Simulation summary

AuCu3-type LaSn3
functional: rev-vdW-DF2
G_Hill: 23.24 GPa
aggregate Young's modulus Y (VRH): 60.73 GPa
C11: 72.13 GPa
C12: 42.54 GPa
C44: 31.45 GPa
Poisson's ratio (Voigt–Reuss–Hill average): 0.307
observed: Young's modulus 64 GPa (nanoindentation), C11 70.5 GPa (295 K, inelastic neutron scattering), C12 42 GPa (295 K, inelastic neutron scattering), C44 33.5 GPa (295 K, inelastic neutron scattering)

Ti5CN4 (I4/m)
functional: MACE-MPA-0 (machine-learned potential)
G_Hill: 196.2 GPa
aggregate Young's modulus Y (VRH): 474.9 GPa
C11: 551.0 GPa
C12: 141.6 GPa
C13: 121.7 GPa
C33: 588.5 GPa
observed: Ti5CN4 (alloy, Fm-3m): Young's modulus 451 GPa (298 K, sound velocity)

Sn3Ge3Se2STe3 (Cm)
functional: PBEsol
G_Hill: 28.68 GPa
aggregate Young's modulus Y (VRH): 70.39 GPa
max. Γ phonon freq. (computed cell): 186.4 cm^-1
formation energy referenced to the R3m phases of SnGeSeTe and SnGeSTe: 1.544 meV per atom
Poisson's ratio (Voigt–Reuss–Hill average): 0.227
polycrystalline P-wave velocity: 3.648 km/s

CaH4CdO4 (P2/m)
functional: PBE+D3(BJ)
G_Hill: 22.80 GPa
aggregate Young's modulus Y (VRH): 58.33 GPa

Mg3ZnSn2Si2O12 (R3)
functional: MACE-MPA-0+D3(BJ) (machine-learned potential)
G_Hill: 76.45 GPa
aggregate Young's modulus Y (VRH): 198.2 GPa
C11: 327.0 GPa
C12: 133.9 GPa
C13: 75.52 GPa
C33: 257.9 GPa

MgCdZn3S5 (R3m)
functional: PET-OMat-S (machine-learned potential)
G_Hill: 25.64 GPa
aggregate Young's modulus Y (VRH): 67.48 GPa
C11: 96.05 GPa
C12: 46.19 GPa
C13: 37.72 GPa
C33: 115.4 GPa

La2CdSnO6 (P2_1/c)
functional: PBEsol
G_Hill: 51.17 GPa
aggregate Young's modulus Y (VRH): 136.9 GPa

Ge3ZnO4 (Cmmm)
functional: MACE-MPA-0 (machine-learned potential)
G_Hill: 27.18 GPa
aggregate Young's modulus Y (VRH): 77.14 GPa
max. Γ phonon freq. (computed cell): 415.8 cm^-1
Poisson's ratio (Voigt–Reuss–Hill average): 0.419
polycrystalline P-wave velocity: 5.906 km/s
vt (polycrystal): 2.202 km/s

face-centered cubic Sr
functional: r2SCAN+D3(BJ)
G_Hill: 5.72 GPa
aggregate Young's modulus Y (VRH): 14.90 GPa
C11: 15.39 GPa
C12: 11.14 GPa
C44: 10.82 GPa
Poisson's ratio (Voigt–Reuss–Hill average): 0.302
observed: shear modulus 6.03 GPa, Young's modulus 16 GPa (fcc), C11 14.7 GPa (single crystal, 298 K), C12 9.9 GPa (single crystal, 298 K), C44 9.9 GPa (from measured phonon spectra), Poisson's ratio 0.28 (fcc, polycrystal)

RhAuPb4 (I422)
functional: PET-OMAD-S (machine-learned potential)
G_Hill: 19.23 GPa
aggregate Young's modulus Y (VRH): 53.09 GPa
C11: 99.78 GPa
C12: 61.28 GPa
C13: 57.75 GPa
C33: 114.1 GPa

TiCuAl4 (Amm2)
functional: SevenNet-l3i5 (machine-learned potential)
G_Hill: 24.28 GPa
aggregate Young's modulus Y (VRH): 67.32 GPa

Bi2SeSCl2 (Pmc2_1)
functional: MACE-MPA-0+D3(BJ) (machine-learned potential)
remark: doubtful: it relaxed to a cell whose proportions differ from the given one's by over 8%
G_Hill: 9.42 GPa
aggregate Young's modulus Y (VRH): 25.19 GPa
max. Γ phonon freq. (computed cell): 269.9 cm^-1
formation energy referenced to the Pnma phases of BiSCl and BiSeCl: 8.742 meV per atom
Poisson's ratio (Voigt–Reuss–Hill average): 0.337

ScInAl2O6 (R3)
functional: SevenNet-l3i5+D3(BJ) (machine-learned potential)
G_Hill: 95.84 GPa
aggregate Young's modulus Y (VRH): 244.2 GPa
max. Γ phonon freq. (computed cell): 692.1 cm^-1
formation energy referenced to the R3c phases of InAlO3 and ScAlO3: 4.401 meV per atom
Poisson's ratio (Voigt–Reuss–Hill average): 0.274
polycrystalline P-wave velocity: 7.765 km/s

diamond-cubic Ge
functional: r2SCAN
G_Hill: 55.12 GPa
aggregate Young's modulus Y (VRH): 132.2 GPa
C11: 127.8 GPa
C12: 46.13 GPa
C44: 67.36 GPa
Poisson's ratio (Voigt–Reuss–Hill average): 0.200
observed: shear modulus 54.6 GPa, Young's modulus 130.3 GPa (298 K, quasi-isotropic), C11 128.9 GPa (single crystal, 300 K), C12 48.3 GPa (single crystal, 298 K, adiabatic), C44 66.8 GPa (single crystal, 298 K), Poisson's ratio 0.28

Be3ZnO4 (Amm2)
functional: MACE-MPA-0 (machine-learned potential)
G_Hill: 72.37 GPa
aggregate Young's modulus Y (VRH): 188.3 GPa

Zn5SSe2Te2 (Cm)
functional: PET-OMat-S (machine-learned potential)
G_Hill: 25.41 GPa
aggregate Young's modulus Y (VRH): 65.39 GPa
Poisson's ratio (Voigt–Reuss–Hill average): 0.287
polycrystalline P-wave velocity: 4.080 km/s
vt (polycrystal): 2.232 km/s
θD from elastic constants: 252.9 K

BaSrHfTiO6 (Pmm2)
functional: SevenNet-0 (machine-learned potential)
G_Hill: 81.43 GPa
aggregate Young's modulus Y (VRH): 203.5 GPa
max. Γ phonon freq. (computed cell): 757.2 cm^-1
Poisson's ratio (Voigt–Reuss–Hill average): 0.250
polycrystalline P-wave velocity: 6.080 km/s
vt (polycrystal): 3.512 km/s

PdBiSb (P-1)
functional: PET-OMat-S (machine-learned potential)
G_Hill: 15.38 GPa
aggregate Young's modulus Y (VRH): 42.22 GPa
Poisson's ratio (Voigt–Reuss–Hill average): 0.373
polycrystalline P-wave velocity: 2.793 km/s
vt (polycrystal): 1.258 km/s
θD from elastic constants: 144.7 K

In3Ga2P4As (R3m)
functional: SevenNet-l3i5 (machine-learned potential)
G_Hill: 35.40 GPa
aggregate Young's modulus Y (VRH): 88.79 GPa
C11: 110.0 GPa
C12: 36.12 GPa
C13: 33.39 GPa
C33: 115.7 GPa

ScNb3Re2 (Imm2)
functional: PET-OMAD-S (machine-learned potential)
G_Hill: 59.56 GPa
aggregate Young's modulus Y (VRH): 161.7 GPa

ThMnSe3 (Cmcm)
functional: SevenNet-l3i5 (machine-learned potential)
remark: not the ground state
G_Hill: 22.95 GPa
aggregate Young's modulus Y (VRH): 62.34 GPa
Poisson's ratio (Voigt–Reuss–Hill average): 0.358

HfSnWGeO8 (Imm2)
functional: SevenNet-l3i5 (machine-learned potential)
G_Hill: 71.87 GPa
aggregate Young's modulus Y (VRH): 192.4 GPa
max. Γ phonon freq. (computed cell): 761.5 cm^-1
formation energy referenced to the Immm phases of HfSn2GeO8 and HfW2GeO8: 6.405 meV per atom

BiSbSTe2 (R3m)
functional: MACE-MPA-0+D3(BJ) (machine-learned potential)
G_Hill: 17.27 GPa
aggregate Young's modulus Y (VRH): 45.19 GPa
C11: 72.90 GPa
C12: 32.61 GPa
C13: 29.79 GPa
C33: 41.30 GPa

HfZr3N4 (Pm-3m)
functional: PET-OMat-S (machine-learned potential)
G_Hill: 131.0 GPa
aggregate Young's modulus Y (VRH): 333.2 GPa
max. Γ phonon freq. (computed cell): 474.4 cm^-1
formation energy referenced to the Fm-3m phases of HfN and ZrN: 0.958 meV per atom
Poisson's ratio (Voigt–Reuss–Hill average): 0.272
polycrystalline P-wave velocity: 6.899 km/s

zinc-blende InAs (F-43m)
functional: PBE
remark: doubtful
G_Hill: 18.77 GPa
aggregate Young's modulus Y (VRH): 49.87 GPa
C11: 66.12 GPa
C12: 39.77 GPa
C44: 23.79 GPa
Poisson's ratio (Voigt–Reuss–Hill average): 0.329
observed: shear modulus 29.5 GPa (isotropic average of measured elastic constants), Young's modulus 74 GPa, C11 83.29 GPa, C12 45.26 GPa, C44 39.6 GPa (single crystal, 300 K), Poisson's ratio 0.3

ScZnAlO4 (R3m)
functional: PBEsol
G_Hill: 32.13 GPa
aggregate Young's modulus Y (VRH): 90.59 GPa
C11: 233.8 GPa
C12: 205.7 GPa
C13: 90.97 GPa

Cd4SeS3 (P-43m)
functional: PBEsol
G_Hill: 17.11 GPa
aggregate Young's modulus Y (VRH): 46.82 GPa
formation energy referenced to the F-43m phases of CdSe and CdS: 4.517 meV per atom
Poisson's ratio (Voigt–Reuss–Hill average): 0.368
polycrystalline P-wave velocity: 4.028 km/s
vt (polycrystal): 1.839 km/s

ordered GaP0.8As0.2 (Imm2)
functional: MACE-MPA-0 (machine-learned potential)
G_Hill: 42.22 GPa
aggregate Young's modulus Y (VRH): 107.6 GPa
Poisson's ratio (Voigt–Reuss–Hill average): 0.274
empirically predicted hardness HV: 6.375 GPa
polycrystalline P-wave velocity: 5.649 km/s
vt (polycrystal): 3.152 km/s

RhCo (P-6m2)
functional: PET-OMat-S (machine-learned potential)
G_Hill: 107.5 GPa
aggregate Young's modulus Y (VRH): 256.8 GPa
C11: 298.3 GPa
C12: 62.93 GPa
C13: 55.99 GPa
C33: 312.1 GPa

zinc-blende Sn0.5Si0.5
functional: GFN1-xTB (tight binding)
G_Hill: 23.98 GPa
aggregate Young's modulus Y (VRH): 63.94 GPa
alloy formation energy referenced to the Fd-3m phases of silicon and tin: 230.1 meV per atom
Poisson's ratio (Voigt–Reuss–Hill average): 0.333
polycrystalline P-wave velocity: 4.644 km/s
vt (polycrystal): 2.324 km/s

Hf2SnSiO8 (P-1)
functional: SevenNet-l3i5 (machine-learned potential)
G_Hill: 103.2 GPa
aggregate Young's modulus Y (VRH): 265.5 GPa
max. Γ phonon freq. (computed cell): 787.0 cm^-1
formation energy referenced to the P21/c phases of HfSiO4 and HfSnO4: 25.89 meV per atom
Poisson's ratio (Voigt–Reuss–Hill average): 0.286
polycrystalline P-wave velocity: 6.697 km/s

rorisite (CaFCl) (P4/nmm)
functional: r2SCAN
G_Hill: 28.77 GPa
aggregate Young's modulus Y (VRH): 73.67 GPa
C11: 110.8 GPa
C12: 35.01 GPa
C13: 44.09 GPa
C33: 57.86 GPa